the Rh3Zn2Sb (11-20) surface in P-3m1 (4.3 Å thick film) was studied in SCAN+rVV10 (remark: doubtful: it includes the strain energy of another functional's geometry), where its surface energy equals 1.66 J/m2.

A neutral As vacancy in BaMg2As2 in I4/mmm (45-atom cell, from the pure elements) was studied in r2SCAN meta-GGA, where its formation enthalpy equals 3.65 eV.

Within r2SCAN meta-GGA, palladium at the nickel position (Pd(Ni)) in TaNi4Cu in F-43m (1 in every 16 substituted) is found to have a lattice parameter a of 6.598 Å, an average distance from the impurity site to the 6 nearest atoms of 2.407 Å and a relative change in volume per atom of 2.062 %.

Within BEEF-vdW, Ta2MnCuPt12 in I4/mmm is found to have a mean density of states in a window of roughly ±0.4 eV centred on E_F of 0.626 states/eV per atom, a spin polarization near the Fermi level of 8.14 % and a largest local magnetic moment (spin contribution) of 3.982 Bohr magnetons.

Within GGA-PBEsol, a neutral cadmium vacancy defect (Vac(Cd)) (site 4 of 6) in Cd6HgS6Se in R3m (42 atoms per supercell) (remark: doubtful) is found to have a net μ_spin per cell of 0.243 Bohr magnetons and a largest local magnetic moment (spin contribution) of 0.047 Bohr magnetons.

chalcopyrite silver aluminum disulfide was studied in r2SCAN meta-GGA, where its calculated E_gap equals 2.50 eV. In the lab, it shows a band gap of 3.13 eV (single crystal, room-temperature gap).

Within DFT-LDA, InSbTe2 in R-3m is found to have an E_f of -0.18 eV atom⁻¹.

Sr2LaFe3O9 in P-3m1 was studied in PBEsol+DMFT, where its long-time d-shell moment in the paramagnet (maximum over sites) equals 3.979 Bohr magnetons and its largest equal-time local magnetic moment of any d shell equals 4.106 Bohr magnetons.

Within r2SCAN+rVV10, phosphorus at the silicon position (P(Si)) (site 2 of 8) in SnGe2Si4 in C2 (1 in every 16 substituted) is found to have a substitution energy E_sub of 0.48 eV.

A neutral vanadium vacancy defect (Va(V)) (site 2 of 7) in V15Co in Cmmm (32 atoms per supercell) was studied in r2SCAN+rVV10, where its mean density of states in a window of roughly ±0.4 eV centred on E_F equals 1.408 states/eV per atom.

Within PBEsol+DMFT, Fe15Co in Pm-3m is found to have a long-time d-shell moment in the paramagnet (maximum over sites) of 2.020 Bohr magnetons and a largest equal-time local magnetic moment of any d shell of 2.469 Bohr magnetons.

the Pd2Au6Al (100) surface in C2/m (21.1 Å thick film) was studied in HSE06 hybrid DFT, where its work function Φ equals 4.85 eV.

Within r2SCAN+rVV10, the TaMn4Al3 (110) surface in P4/mmm (8.5 Å thick film) is found to have a mean density of states in a window of roughly ±0.2 eV centred on E_F of 0.613 states/eV per atom, a spin polarization near the Fermi level of -31.83 % and a largest local magnetic moment (spin contribution) of 3.805 Bohr magnetons.

Rh substituting for Al (6-fold site) in δ-Pd2Al3 in P-3m1 (1 in 27) was studied in r2SCAN meta-GGA, where its mean density of states in a window of roughly ±0.4 eV centred on E_F equals 0.311 states/eV per atom.

Within WC, a neutral B interstitial in BaAgZn2 in R-3m (32-atom cell, from the pure elements) (remark: doubtful: it includes the strain energy of another functional's geometry) is found to have a formation enthalpy of 1.58 eV.

Within GGA-PBEsol, MnRh5In4 in P4/mmm is found to have an E_f of -0.36 eV atom⁻¹.

Within r2SCAN-L, the (110) surface of Heusler ScPd2Sn in Fm-3m (11.5 Å film) is found to have a work function Φ of 3.92 eV.

Within vdW-DF-cx, the RhCu4Zn5 (101) surface in P4/mmm (8.7 Å thick film) is found to have a mean density of states in a window of roughly ±0.2 eV centred on E_F of 0.369 states/eV per atom.

TiW7O16 in P1 was studied in GGA-PBEsol (remark: doubtful: the cell and its end members may not have kept one structure), where its alloy formation enthalpy from the P21/c parent compounds TiO2 and WO2 equals 6.661 meV per atom.

Within HSE06 hybrid DFT, a neutral aluminum vacancy defect (Vac(Al)) (site 1 of 6) in GaAl6P3As4 in Imm2 (28 atoms per supercell) is found to have a calculated largest eigenvalue gap in the neighborhood of the Fermi level of 1.133 eV and a calculated HOMO-LUMO gap of 0.000 eV.

Within HISS, the Mg8Ag2In (010) surface in Imm2 (7.1 Å thick film) is found to have a calculated E_gap of 0.00 eV.

NbNi4P2 in P42/mnm was studied in MACE-MPA-0 (machine-learned potential) (remark: without LO-TO splitting), where its highest Γ-point phonon frequency equals 401 cm⁻¹.

Within HSE06 hybrid DFT, a (110) film of Ta3In (about 7 Å thick) is found to have a mean density of states in a window of roughly ±0.2 eV centred on E_F of 0.620 states/eV per atom.

The (101) surface of BaIr2Sn2 in I4/mmm (4.2 Å film) was studied in GGA-PBEsol, where its work function Φ equals 4.19 eV.

the CoV (110) surface in Pm-3m (12.1 Å thick film) was studied in GGA-PBEsol, where its work function Φ equals 4.63 eV.

Within r2SCAN meta-GGA, a neutral niobium-on-zirconium antisite defect (Nb(Zr)) (site 2 of 2) in Zr2Ti2NbN5 in R3m (40 atoms per supercell) (remark: doubtful: the cells may differ in a second way, such as a distortion that only some of them made, so their differences needn't come from the stated change) is found to have a mean density of states in a window of roughly ±0.4 eV centred on E_F of 0.377 states/eV per atom.

Within TASK, a sheet of YHBrI in R3m (2 layers) (remark: doubtful) is found to have a VBM depth below vacuum of 6.68 eV.

Within r2SCAN+SOC, phosphorus at the antimony position (P(Sb)) in Y3Cu3Sb4 in I-43d (1 in every 16 substituted) (remark: doubtful: it includes the strain energy of another functional's geometry) is found to have a substitution energy E_sub of -0.02 eV.

A neutral Pt vacancy (next to 4 Pd, 6 Pt and 2 Zn) in Pt5Pd2Zn in C2/m (32-atom cell, from the pure elements) was studied in PET-OMat-S (machine-learned potential), where its formation enthalpy equals 1.25 eV.

Within r2SCAN meta-GGA, chlorine at the sulfur position (Cl(S)) (site 2 of 3) in Cd6S5Se in P1 (1 in every 15 substituted) (remark: doubtful) is found to have a substitution energy E_sub of 0.66 eV.

Within r2SCAN meta-GGA, In2TeS in Pmn2_1 is found to have a calculated largest eigenvalue gap in the neighborhood of the Fermi level of 0.889 eV and a calculated HOMO-LUMO gap of 0.889 eV.

Cadmium at the magnesium position (Cd(Mg)) (next to 10 Mg) in CaMg11Pd in C2/m (x_Cd = 9.09%) was studied in LDA (VWN), where its mean density of states in a window of roughly ±0.4 eV centred on E_F equals 0.470 states/eV per atom.